Simulation summary

compound	space group	experiment	method	remark	result
rubidium sodium indium hydride Rb2NaInH6	Fm-3m, No. 225	-	DFT-HSE06	-	calculated band-gap energy 2.19 eV
Ti-Mn-Ir compound Ti2MnIr	P4/mmm, No. 123	-	DFT-r2SCAN	-	E_form -0.65 eV/atom
La-Ag-Zn compound La3Ag3Zn8	Immm, No. 71	-	DFT-r2SCAN	-	CIE 1976 lightness 84; a* (CIELAB colour) 0.00; CIELAB b* 2; CIELAB chroma C* 2
C10H14MgN4O8	P-1, No. 2	-	DFT-r2SCAN	-	r2SCAN band gap without spin-orbit coupling 3.50 eV
Zr-Co-Zn compound ZrCo4Zn	F-43m, No. 216	-	DFT-r2SCAN	-	plasma frequency ω_p 3.86 eV; √⟨v_F²⟩ 2.52 ×10⁵ m/s; ρ_0λ product 9.42 ×10⁻¹⁶ Ω m²; spin polarization of the current 14 %
nickel gallium germanide NiGaGe	R-3m, No. 166	-	DFT-r2SCAN	-	nickel electric field gradient (V_zz) 0.34 ×10²¹ V/m²; (V_xx − V_yy)/V_zz at the Ni site 0.00; absolute value of the nuclear quadrupole coupling constant of nickel 1.32 MHz; highest NQR transition frequency for Ni 0.660 MHz; gallium electric field gradient (V_zz) -0.71 ×10²¹ V/m²; (V_xx − V_yy)/V_zz at the Ga site 0.00
K2Na(NH2)3	P42/m	-	DFT-r2SCAN	-	band gap pressure coefficient 129 meV/GPa; calculated band gap volume deformation potential -2.31 eV; calculated dE_g^dir/d ln V -2.49 eV; bulk modulus of elasticity 18.0 GPa
Sc-Pt-Al compound Sc2Pt3Al5	Cmc2_1, No. 36	-	DFT-r2SCAN	metallic, and in good metals electrons carry most of the heat	B/G 2.85; longitudinal wave velocity 4.94 km s⁻¹; v_t 2.42 km s⁻¹; average sound velocity 2.71 km s⁻¹; θ_D 315 K; minimum lattice thermal conductivity κ_min 0.83 W/mK
Ti-Ni-Rh-Ga compound Ti3Ni2RhGa3	P-62m, No. 189	-	DFT-r2SCAN	-	ε_2^inter(3 eV) 18; ε_2^inter(5 eV) 8.6
cesium copper aluminum fluoride CsCuAlF6	Imma, No. 74	-	DFT-HSE06	-	calculated band-gap energy 4.66 eV
TbCrO4	I41/a	-	r²SCAN+U	-	E_form -2.80 eV/atom
sodium copper magnesium sulfide NaCuMgS2	P2/c, No. 13	-	DFT-r2SCAN	-	sulfur electric field gradient (V_zz) 3.43 ×10²¹ V/m²; (V_xx − V_yy)/V_zz at the S site 0.15; absolute value of the nuclear quadrupole coupling constant of sulfur 5.76 MHz; highest NQR transition frequency for S 2.89 MHz
lithium lead gold selenide LiPbAuSe2	P2/c, No. 13	-	r²SCAN+rVV10	-	electron effective mass m* 0.32 m0
barium calcium hydride Ba2CaH6	P-3m1, No. 164	-	DFT-r2SCAN	-	electron DOS mass m_de 2.0 m0; effective conduction band density of states (300 K) 6.9e+19 per cm³; energy difference between the first and second conduction bands 0.53 eV; hole effective mass m_h* 0.48 m0; m_dh* 0.81 m0; valence band effective density of states N_v at 300 K 1.8e+19 per cm³
Rb2NbI2Cl4	Fmmm	-	r²SCAN+rVV10	-	average Bader charge of Rb 0.87 e; average Bader charge of Nb 2.04 e; average Bader charge of I -0.55 e; average Bader charge of Cl -0.67 e
sodium strontium lanthanum fluoride NaSrLaF6	P3, No. 143	-	DFT-r2SCAN	-	atomic volume 14.1 Å³/atom
lanthanum ruthenium iridium germanide LaRuIrGe2	I-4m2, No. 119	-	DFT-r2SCAN	-	compression modulus 135 GPa
Mn-Ni-Ga compound MnNi4Ga	C2/m, No. 12	-	DFT-r2SCAN	-	d(log moment)/d(log volume) 0.89; bulk modulus of elasticity 182 GPa
Y-Cu-Ga compound Y2CuGa3	Pmm2, No. 25	-	DFT-r2SCAN	-	ε_2^inter(0.5 eV) 53; ε_2^inter(0.75 eV) 24; ε_2^inter(1 eV) 17; ε_2^inter(1.25 eV) 16; ε_2^inter(1.5 eV) 22; ε_2^inter(2 eV) 14
scandium zinc nitride Sc3ZnN	Cmcm, No. 63	-	DFT-r2SCAN	-	E_form -1.01 eV/atom
strontium gold silicide SrAu2Si2	I4/mmm, No. 139	-	DFT-r2SCAN	-	elastic shear modulus 20.3 GPa; Young's modulus 56.1 GPa; Poisson's coefficient ν 0.38; crystal density 8.65 g/cm^3; bulk modulus of elasticity 80.3 GPa; A^U 0.18
beryllium selenide BeSe	P-3m1, No. 164	-	r²SCAN+rVV10	-	minimum beryllium–selenium bond distance d_min 2.22 Å
Sr-Rh-Pd-Bi compound Sr2RhPdBi4	Amm2, No. 38	-	r²SCAN+rVV10	-	atomic volume 28.8 Å³/atom
indium sulfide InS	P-6m2, No. 187	InS (Pnnm): volume = 23.29 Å³/atom (diffraction)	r²SCAN+rVV10	-	atomic volume 26.3 Å³/atom